DFT results

Ga₂AlP₃ (Imm2, No. 44) by DFT (PBE) -> volume 20.9 Å³/atom
WMo (Cmmm, No. 65), (100) biaxial strain, ε = -1% by DFT (PBE) -> volume 15.8 Å³/atom
W₂Mo₂Se₅Te₃ (P3m1, No. 156), shear strain of +2.4% between the [11-20] and [1-100] directions by PET-OMat-S+D3(BJ) (machine-learned potential) -> energy relative to the unstrained cell 2.214 meV/atom, shear stress 1.404 GPa
PbSb2O6-type SrSb₂O₆ (P-31m, No. 162) by PBE+D3(BJ) -> volume 15.2 Å³/atom [experiment: volume = 14.35 Å³/atom (294 K, diffraction)]
fluorite CeO₂ by DFT-LDA -> volume 12.9 Å³/atom [experiment: volume = 13.18 Å³/atom (298 K, diffraction)]
Ge₇C (P3m1, No. 156) by SCAN (remark: doubtful: it includes the strain energy of another functional's geometry) -> formation energy 0.36 eV/atom
Pb₂FeMoO₆ (C2/m, No. 12) by PBE+U -> formation energy -1.72 eV/atom
Ru₄GeSi₃ (R3, No. 146), (0001) biaxial strain, ε = +3% by DFT (r2SCAN) -> energy relative to the unstrained cell 30.67 meV/atom, mean in-plane stress, positive in tension 11.77 GPa
ScInO₃ (R32, No. 155) by SevenNet-l3i5 (machine-learned potential) -> lowest optical phonon at the zone centre (negative if imaginary) 148.7 cm⁻¹
L12 Fe₃Pt (Pm-3m, No. 221), under 12 GPa by MACE-MPA-0 (machine-learned potential) -> lowest optical phonon at the zone centre (negative if imaginary) 145.8 cm⁻¹
Al₈Te₃Se₃S₂ (Pm, No. 6), same cell size and shape as Ga₈Te₃Se₃S₂ by HSE06@PBE -> calculated smallest direct gap 1.314 eV
Na₂TaNbO₆ (Pm, No. 6) by DFT (PBEsol) -> density 5.599 g/cm³, mean distance to the nearest neighbour 2.045 Å, lattice constant a 3.956 Å, lattice constant b 7.861 Å, lattice constant c 3.965 Å, β of the conventional cell 90.29 °
NiBr₂, 2D form by MACE-MPA-0 (machine-learned potential) -> mean in-plane Young's modulus of the sheet 41.07 N/m
NbW₃Si₈ (Cmmm, No. 65), uniaxially strained by -1% along [010] by MACE-MPA-0 (machine-learned potential) -> volume 13.6 Å³/atom
CuLi₂Sb (Fm-3m, No. 225) by DFT (PBEsol) -> formation energy -0.27 eV/atom
NiCuAl2 (P4/mmm), -1% biaxial strain in the (001) plane by revPBE -> density of states within about 0.2 eV of the Fermi level 0.221 states/eV per atom
AlB₄N₄As (Cm, No. 8) by GFN1-xTB (tight binding) -> bulk modulus 43 GPa
Co₃Pd₃In₂Sb₂ (Pmm2, No. 25) by DFT (PBEsol) -> magnetic moment 0.24 μB/atom
In₂Al₂PAs₃ (Pm, No. 6) by DFT-LDA -> hole mass (harmonic mean over directions) 0.380 m_e
NbSi₃C₃Sn (Cm, No. 8), same cell size and shape as GeSi₃C₃Sn by rSCAN -> density of states within about 0.2 eV of the Fermi level 0.374 states/eV per atom
α-Ti (P63/mmc) by PET-MAD-S 1.6 (machine-learned potential) -> volume 17.4 Å³/atom [experiment: volume = 17.66 Å³/atom (diffraction)]
HfSSe (P3m1) by PET-OMat-S+D3(BJ) (machine-learned potential) -> shear modulus (Hill average) 28.55 GPa, Young's modulus (Hill average) 69.54 GPa, elastic constant C11 131.3 GPa, elastic constant C12 28.67 GPa, elastic constant C13 11.42 GPa, elastic constant C33 49.78 GPa
CsKCl2 (R-3m), -0.5% biaxial strain in the (0001) plane by PBE0@PBE -> calculated smallest direct gap 7.130 eV
BiF3 (Fm-3m), started as Fm-3m by DFT (PBEsol) -> calculated band gap 4.09 eV
TiSO₅ (Pnma, No. 62) by PBEsol0 -> calculated band gap 4.36 eV
Zn₅S₄Se (R3m, No. 160), -2.25% [11-20] uniaxial strain, lateral dimensions fixed by PBE+D3(BJ) -> electron effective mass 0.16 m_e
KBiO₂ (P4mm, No. 99) by revPBE+D3(BJ) -> formation energy -1.21 eV/atom
Ag₂Cd (I4/mmm, No. 139), (001) biaxial strain, ε = +0.75% by DFT (PBEsol) -> strain normal to the (001) plane -0.953 %
Ru₂CoAl₃ (Pmmm, No. 47) by PET-OMat-S (machine-learned potential) -> bulk modulus 187 GPa
InS, 2D form, uniaxial ΔL/L_0 = +0.8% along the in-plane direction orthogonal to a shortest lattice vector by DFT (PBEsol) (remark: doubtful) -> hole mass (harmonic mean over directions) 4.881 m_e
VReS₄, 2D form, uniaxial strain of +4.5% parallel to the shortest primitive vector by optB88-vdW -> energy relative to the unstrained cell 20.32 meV/atom, uniaxial stress, positive in tension 4.814 N/m
TiSTe (P-3m1) by PBE+D3(BJ) -> volume 22.3 Å³/atom